Calculated properties

When Ga4P3As (R3m) is calculated with GFN1-xTB (tight binding), the volume is 22.8 Å³ per atom.
We ran CHGNet 0.3.0+D3(BJ) (machine-learned potential) on MgBe2P2 (#164) ([11-20] axis strained uniaxially by -2.4%) and found that its volume is 13.6 Å³ per atom.
When RuRh (R-3m) is calculated with DFT-PBEsol, the volume is 13.4 Å³ per atom.
We ran DFT-PBEsol on GeSi7 (Amm2) and found that its volume is 20.4 Å³ per atom.
We ran DFT-PBEsol on NiLiSe2S2 (#10) and found that its volume is 17.3 Å³ per atom.
We ran PW91 on Zr3NbC4 (Pm-3m) and found that its volume is 12.5 Å³ per atom.
When TiNbCo4 (#51) (+1.6% (010) biaxial strain) is calculated with DFT-PBEsol, the volume is 12.2 Å³ per atom.
When In3AlGa2As6 (P31m) is calculated with PET-OMAD-S (machine-learned potential), the volume is 25.5 Å³ per atom.
We ran DFT-PBEsol on PbLaFe2O6 (#155) and found that its volume is 11.1 Å³ per atom.
When LaLi2In (#225) (under 2 GPa) is calculated with DFT-PBEsol, the volume is 20.8 Å³ per atom.
We ran DFT-PBEsol on LiAgS2 (#58) and found that its volume is 18.0 Å³ per atom.
We ran DFT (LDA) on Cs3MgBr5 (#140) and found that its volume is 36.0 Å³ per atom.
We ran r2SCAN+SOC on elpasolite Cs2NaYBr6 (#225) and found that its volume is 36.4 Å³ per atom. In the lab, it shows a volume of 36.12 Å³/atom (diffraction).
When AuFeMn2O6 (#146) is calculated with DFT-PBEsol, the volume is 10.3 Å³ per atom.
When ordered ZrNiGe0.25Si0.75 (#6) is calculated with DFT-PBEsol, the volume is 14.8 Å³ per atom.
When ordered In0.5Al0.5N (#156) is calculated with DFT-PBE, the volume is 13.3 Å³ per atom.
When Zr3N2O3 (#63) is calculated with optB88-vdW, the volume is 14.6 Å³ per atom.
We ran SevenNet-l3i5 (machine-learned potential) on Ni6AlGe (#123) and found that its volume is 11.3 Å³ per atom.
We ran MACE-MPA-0 (machine-learned potential) on CoFe (#35) and found that its volume is 11.6 Å³ per atom. Experimentally, CoFe (Pm-3m) has a volume of 11.66 Å³/atom (diffraction).
We ran DFT-PBEsol on LiH2OCl (#63) and found that its volume is 10.7 Å³ per atom. When LiH2OCl (Cmcm) is measured, the volume is 11.26 Å³/atom (173 K, diffraction).
We ran PET-OMAD-S (machine-learned potential) on In2AsSb (P3m1) and found that its volume is 31.4 Å³ per atom.
We ran r2SCAN+SOC on Ca3SiS (#156) and found that its volume is 28.5 Å³ per atom.
We ran DFT-PBEsol on Sr2AlNbO6 (#123) (-2% (100) biaxial strain) and found that its volume is 11.6 Å³ per atom.
When Co4NiSi10 (C2/m) (+1.6% uniaxial strain along [001]) is calculated with PET-OMat-S (machine-learned potential), the volume is 12.9 Å³ per atom.